Relaxed structures from a DFT study of wurtzite CdSe (P63mc) with I on 2.78% of the Se sites (4.9×10²⁰ cm⁻³); periodic array of neutral dopants, at the undoped r2SCAN+rVV10 lattice

They can include metastable forms, forms that only their symmetry keeps from distorting, and reference structures, such as a clean host or a free molecule. Many lattices were held, and may come from another functional.

A doped cell (36 Cd, 1 I and 35 Se atoms), relaxed in r2SCAN on the undoped crystal's lattice:
72
Lattice="6.4744 -11.2141 0 -6.4744 -11.2141 0 0 0 -14.0861" pbc="T T T"
Cd 0.001 -12.461 -14.069
Cd -0.002 -4.982 -14.08
I 0.002 -19.936 -11.457
Se -2.196 -16.197 -11.463
Se 2.197 -16.194 -11.463
Se -4.333 -12.496 -11.463
Se 4.335 -12.494 -11.463
Se -2.136 -8.692 -11.464
Se 2.137 -8.692 -11.464
Se 0.001 -12.462 -11.43
Se 0 -4.986 -11.437
Cd -2.163 -13.711 -10.577
Cd 2.166 -13.708 -10.578
Cd 0 -9.963 -10.578
Cd -2.139 -6.22 -10.52
Cd 2.139 -6.221 -10.52
Cd 0.001 -2.517 -10.519
Cd 0.001 -17.126 -10.44
Cd -4.039 -10.129 -10.441
Cd 4.042 -10.126 -10.44
Se 0.001 -17.432 -7.86
Se -2.154 -13.706 -7.936
Se 2.155 -13.706 -7.937
Se -4.302 -9.976 -7.861
Se 0.003 -9.974 -7.937
Se 4.306 -9.974 -7.861
Se -2.16 -6.233 -7.895
Se 2.159 -6.231 -7.896
Se -0.001 -2.489 -7.895
Cd 0.001 -12.462 -7.051
Cd 0.002 -19.937 -7.025
Cd -2.177 -16.176 -7.018
Cd 2.178 -16.176 -7.017
Cd -4.303 -12.49 -7.019
Cd 4.303 -12.488 -7.019
Cd -2.125 -8.719 -7.019
Cd 2.129 -8.717 -7.019
Cd -0.001 -4.983 -7.034
Se 0.002 -19.935 -4.38
Se -2.17 -16.187 -4.386
Se 2.171 -16.188 -4.385
Se -4.315 -12.475 -4.386
Se 0 -12.46 -4.411
Se 4.314 -12.473 -4.387
Se -2.142 -8.716 -4.386
Se 2.146 -8.715 -4.387
Se 0 -4.984 -4.396
Cd 0 -17.42 -3.56
Cd -4.294 -9.98 -3.563
Cd 4.298 -9.977 -3.56
Cd -2.147 -13.697 -3.516
Cd 2.147 -13.698 -3.517
Cd 0.002 -9.982 -3.518
Cd -2.15 -6.226 -3.523
Cd 2.151 -6.225 -3.522
Cd -0.002 -2.501 -3.523
Se 0 -17.398 -0.903
Se -2.147 -13.7 -0.875
Se 2.148 -13.701 -0.875
Se -4.273 -9.993 -0.905
Se 0.002 -9.981 -0.875
Se 4.277 -9.991 -0.904
Se -2.151 -6.226 -0.879
Se 2.15 -6.224 -0.879
Se 0 -2.499 -0.88
Cd 0.002 -19.937 -0.379
Cd -2.176 -16.191 -0.027
Cd 2.177 -16.19 -0.027
Cd -4.317 -12.481 -0.027
Cd 4.318 -12.48 -0.026
Cd -2.139 -8.711 -0.028
Cd 2.143 -8.708 -0.029
